First-principles data

r2SCAN run on Sr3SiO5 [I4/mcm] finished: highest zone-centre vibration of the computed cell = 943.4 cm⁻¹
SevenNet-l3i5 (machine-learned potential) run on Ba6Bi3IBr2 [C2/m] finished: formation energy = -1.44 eV/atom
HSE06 run on Rh2PtInB [P4/mmm], keeping the Rh2NiInB lattice (remark: doubtful: the average over energy may be far from the value at the Fermi level itself, and can even change the other way) finished: density of states within about 0.2 eV of the Fermi level = 0.118 states/eV per atom
HSE12 run on ScRhZn3Cd [R3m] (remark: doubtful: it includes the strain energy of another functional's geometry) finished: energy of mixing from ScRhZn4 and ScRhCd4 in the F-43m structure = 36.07 meV/atom
vdW-DF-cx run on SrMg5N2Sb2 [I4/mmm] (remark: doubtful: it includes the strain energy of another functional's geometry) finished: formation energy = -0.82 eV/atom
PET-MAD-S 1.6 (machine-learned potential) run on Cu5Au [C2/m], keeping the Cu5In lattice finished: lowest optical phonon at the zone centre (negative if imaginary) = 85.66 cm⁻¹
RPA@r2SCAN run on TlAsTe2 [R3m] finished: formation energy = -0.11 eV/atom
PBEsol run on RuPt4 [I4/m] (remark: without LO-TO splitting) finished: highest zone-center phonon = 186 cm-1
r2SCAN run on MgCdSi2As4 [I-4], +2.4% uniaxial strain along [110] finished: lowest optical phonon at the zone centre (negative if imaginary) = 65.35 cm⁻¹, mean electronic relative permittivity = 10.03, long-wavelength refractive index (mean over directions) = 3.166
PET-OMAD-S (machine-learned potential) run on SrTa2O6 [P-31m] finished: shear modulus (Hill average) = 42.72 GPa, Young's modulus (Hill average) = 111.9 GPa, elastic constant C11 = 233.7 GPa, elastic constant C12 = 123.5 GPa, elastic constant C13 = 53.43 GPa, elastic constant C33 = 92.29 GPa
r2SCAN run on CuAg [P-3m1] finished: formation energy = 0.12 eV/atom
r2SCAN run on AgCd2GaS4 [I-42m] finished: volume = 23.4 Å³/atom [experiment: AgCd2GaS4 (Pmn21): volume 23.30 Å³/atom (293 K, diffraction)]